We ran HSE06 on YAlO<sub>2</sub>S in #99 and found that its V/N is 14.5 Å³/atom.
We ran PBEsol on MgPd3Cu2 in P-3m1 and found that its V/N is 13.6 Å³/atom.
We ran HISS on Y<sub>2</sub>ScZn<sub>6</sub>Al<sub>6</sub> in #69 (ε_[001] = -2.4%, uniaxial) and found that its V/N is 17.7 Å³/atom.
When MgHg<sub>2</sub>ZnTe<sub>4</sub> in #160 (ordered, space group R3m, 20% unlike pairs) is calculated with HSE06, the V/N is 33.3 Å³/atom.
When Rh<sub>3</sub>Co<sub>13</sub> in #35 ((010) plane strained biaxially by +2%) is calculated with PBEsol, the V/N is 11.3 Å³/atom.
When Ni<sub>2</sub>CoSn in #216 is calculated with PET-OMat-S (machine-learned potential), the V/N is 13.0 Å³/atom.
When Mn<sub>2</sub>Pt<sub>2</sub>Ni<sub>3</sub> in #65 is calculated with PBEsol, the V/N is 11.9 Å³/atom.
When Hf<sub>2</sub>TiRu in #123 is calculated with TM, the V/N is 18.0 Å³/atom.
We ran rev-vdW-DF2 on Ge<sub>3</sub>Se<sub>2</sub>S in #38 ((001) plane strained biaxially by +1.6%) and found that its V/N is 23.7 Å³/atom.
When Sr<sub>2</sub>HgPAs in #36 is calculated with SevenNet-0 (machine-learned potential) (remark: doubtful: it relaxed to a cell whose proportions differ from the given one's by over 8%), the V/N is 29.0 Å³/atom.
We ran PET-OMat-S (machine-learned potential) on B<sub>7</sub>As<sub>3</sub>Sb<sub>4</sub> in #146 and found that its V/N is 16.4 Å³/atom.
We ran HSEsol on HfPd<sub>2</sub>In in #123 and found that its V/N is 17.6 Å³/atom.
When C4Cl3CoO4Si in R3 (at 3 GPa) is calculated with HSE06+D3, the V/N is 16.4 Å³/atom.
When Nb4Ni3Rh5 in Pm is calculated with r2SCAN, the V/N is 14.4 Å³/atom.
When C<sub>10</sub>H<sub>24</sub>Cu<sub>2</sub>N<sub>4</sub>O<sub>8</sub> in #2 (2 GPa) is calculated with PET-OMat-S+D3(BJ) (machine-learned potential) (remark: not the ground state), the V/N is 7.8 Å³/atom. As measured, C10H24Cu2N4O8 (P-1) at ambient pressure has a volume of 8.57 Å³/atom (123 K, diffraction).
When Ta5C3Sb2 in R-3m is calculated with HSE12s, the V/N is 14.6 Å³/atom.
We ran MACE-MPA-0 (machine-learned potential) on CeCuHf2N4 in Cmcm (+0.8% biaxial strain in the (001) plane) and found that its V/N is 12.4 Å³/atom.
We ran Stillinger-Weber (force field) on HgZnSeTe in #31 and found that its V/N is 27.8 Å³/atom.
We ran rev-vdW-DF2 on CdSn<sub>2</sub>S<sub>3</sub> in #139 (I4/mmm ordering) and found that its V/N is 23.4 Å³/atom.
When Al<sub>3</sub>BAs<sub>4</sub> in #8 is calculated with GFN1-xTB (tight binding), the V/N is 19.3 Å³/atom.
We ran PBEsol on Y<sub>3</sub>Sc<sub>2</sub>In<sub>2</sub>N<sub>7</sub> in #139 and found that its V/N is 13.0 Å³/atom.
When CsMnOsO6 in P-31m is calculated with r2SCAN, the V/N is 16.7 Å³/atom.
We ran CHGNet 0.3.0 (machine-learned potential) on Ni<sub>2</sub>In<sub>3</sub> in #164 (ε_[0001] = +2.4%, uniaxial) and found that its V/N is 18.2 Å³/atom. Experimentally, unstrained Ni2In3 (P-3m1) has a volume of 17.65 Å³/atom (diffraction).
We ran r2SCAN on Co<sub>2</sub>Ag<sub>3</sub>Cu<sub>3</sub> in #38 and found that its V/N is 13.7 Å³/atom.
When cesium tetrabromomanganate(II) in #139 is calculated with r2SCAN (remark: not the ground state), the V/N is 37.3 Å³/atom. Measurements on Cs2MnBr4 (Pnma) find a volume of 38.27 Å³/atom (diffraction).
When CoNiV<sub>2</sub>Sb<sub>4</sub> in #149 is calculated with PET-OMat-S (machine-learned potential) (remark: doubtful: it relaxed to a cell whose proportions differ from the given one's by over 8%), the V/N is 18.4 Å³/atom.
We ran PBEsol on Na<sub>2</sub>O<sub>8</sub>IBr in #119 and found that its V/N is 15.7 Å³/atom.
We ran PBEsol on PbVS3 in Cmc21 (spins alternating (001) planes) and found that its V/N is 22.4 Å³/atom.
We ran PBEsol on Pd<sub>5</sub>CuCd<sub>4</sub> in #123 (ε_[110] = +4.5%, uniaxial) and found that its V/N is 16.1 Å³/atom.
We ran r2SCAN on HfW<sub>3</sub>N<sub>2</sub> in #99 and found that its V/N is 12.6 Å³/atom.
We ran vdW-DF-cx on germanium selenide in #194 (1 GPa) and found that its V/N is 22.9 Å³/atom. When GeSe (Pnma) at ambient pressure is measured, the volume is 22.91 Å³/atom (diffraction).
We ran PBEsol on MgSc<sub>2</sub>Ru in #123 and found that its V/N is 19.7 Å³/atom.